compound	symmetry	case	method	remark	result
AlCsF₄	#189	-	r²SCAN	without LO-TO splitting	maximum zone-center phonon frequency (no LO-TO splitting) 696 cm^-1
SrSiH6	R-3m	-	r²SCAN+rVV10	-	calculated bandgap energy 2.44 eV
AlGaPt	#216	pH: 7	a Pourbaix diagram (r²SCAN, with tabulated energies of ions and oxides)	-	thermodynamic driving force for aqueous decomposition at pH 7 and a potential of 0 V 1.26 eV atom⁻¹; mole fraction of constituent elements other than O and H leached or evolved as gas at 0 V, pH 7 0.0 %; Pilling–Bedworth ratio for the O-containing solids formed at pH 7 and 0 V 1.2
HfCa₂N₂H	#164	wavelength: 1550, thickness: 10	r²SCAN	-	smallest principal value of ħω_p 1.51 eV; second-highest principal plasma energy divided by the highest 1; spectral width of the transparent region above the lowest plasmon frequency 0.00 eV; reflectance R at λ = 1550 nm 64 %; quasi-static Q_LSPR (−ε1/ε2) at 1550 nm 0.60; CIELAB lightness 56
Al₃CoLi₄O₈	#166	-	r²SCAN	-	density ρ 3.85 g/cc; ΔE vs. competing phases 1 meV/atom; cohesive energy per atom 5.45 eV atom⁻¹
Tl₆Ba	#148	-	r²SCAN	-	calculated bandgap energy 0.00 eV
Ag₂KPS₄	#121	-	r²SCAN+rVV10, averaged at 300 K	-	average effective mass of holes 0.55 m₀
AlFeMgH₆	#216	-	r²SCAN	-	density ρ 3.16 g/cc; ΔE vs. competing phases 162 meV/atom; cohesive energy per atom 2.72 eV atom⁻¹; DOS at the Fermi level 0.12 per eV per atom